{"formula": "SbInSe2Te", "case": "sheet", "xc": "GGA-PBE", "remark": "without LO-TO splitting", "maximum zone-center phonon frequency (no LO-TO splitting) [cm⁻¹]": 187}
{"formula": "anti-Ruddlesden-Popper Ca₄P₂O", "case": "+1.5% (110) biaxial strain", "xc": "HSE06@PBE", "calculated Eg (direct) [eV]": 2.446}
{"formula": "Li3CuO3", "sg": "P42/mnm", "case": "-3% biaxial strain in the (001) plane", "xc": "GGA-PBE", "energy difference ΔE with respect to the unstrained lattice [meV/atom]": 7.520, "mean in-plane stress σ∥ (positive = tensile) [GPa]": -3.647}
{"formula": "silica", "sg": "#182", "case": "+2.4% (0001) biaxial strain", "xc": "SevenNet-0+D3(BJ) (machine-learned potential)", "energy difference ΔE with respect to the unstrained lattice [meV/atom]": 3.392, "mean in-plane stress σ∥ (positive = tensile) [GPa]": 1.333}
{"formula": "copper aluminum oxide", "sg": "#33", "case": "+3% (010) biaxial strain", "expt.": "unstrained CuAlO2 (delafossite 3R, R-3m): hole mass 0.9 m_e (single crystal, in the basal plane, 300 K, ARPES)", "xc": "GGA-PBEsol", "remark": "doubtful", "hole effective mass (harmonic mean over directions) [m₀]": 8.117}
{"formula": "wurtzite aluminum nitride", "case": "ε_[112̄0] = -0.75%, uniaxial", "expt.": "unstrained AlN (P63mc): volume 10.43 Å³/atom (diffraction)", "xc": "GGA-PBEsol", "volume [Å3/atom]": 10.5}
{"formula": "TiSi", "sg": "Cmmm", "case": "-3% uniaxial strain along [001], other dimensions held", "xc": "r2SCAN+rVV10", "DOS near EF (about ±0.2 eV) [states/eV per atom]": 0.505, "energy difference ΔE with respect to the unstrained lattice [meV/atom]": 12.16, "stress along the uniaxial loading direction (positive for tension) [GPa]": -9.123}
{"formula": "CrLaGe₃", "sg": "#194", "expt.": "saturation moment per atom 0.24 μB (hexagonal, magnetization)", "xc": "r²SCAN", "net magnetic moment μ [μB/atom]": 0.31}
{"formula": "NbSiC₂", "sg": "#156", "case": "fixed TiSiC₂ cell", "xc": "r²SCAN", "DOS near EF (about ±0.2 eV) [states/eV per atom]": 0.273}
{"formula": "SiSn", "sg": "#44", "case": "[100] axis strained by +2%, remaining dimensions unchanged", "xc": "GFN1-xTB (tight binding)", "energy difference ΔE with respect to the unstrained lattice [meV/atom]": 3.418, "stress along the uniaxial loading direction (positive for tension) [GPa]": 1.971}
{"formula": "VP2", "sg": "C2/m", "xc": "GGA-PBEsol", "volume [Å3/atom]": 13.3}
{"formula": "FeCrSb₂", "sg": "#164", "xc": "GGA-PBE", "DOS near EF (about ±0.2 eV) [states/eV per atom]": 0.770, "mean magnitude of the group velocity on the Fermi surface [10⁵ m/s]": 3.171, "spin polarization ratio near the Fermi energy [%]": 53.19, "highest spin magnetic moment among all atomic sites [Bohr magnetons]": 2.624}
{"formula": "hcp strontium", "expt.": "Sr (fcc, Fm-3m): band gap 0 eV (a metal, no gap)", "xc": "r²SCAN", "calculated band gap Eg [eV]": 0.00}
{"formula": "Pb₆CdSe₂Te₅", "sg": "#160", "xc": "GGA-PBE", "ΔHf [eV per atom]": -0.32}
{"formula": "B2 TiCo", "sg": "Pm-3m", "xc": "r²SCAN", "net magnetic moment μ [μB/atom]": 0.43}
{"formula": "PbRh₆Ge", "sg": "#187", "case": "(0001) biaxial strain, ε∥ = +2.4%, ε⊥ = 0", "xc": "GGA-PBEsol", "DOS near EF (about ±0.2 eV) [states/eV per atom]": 0.920}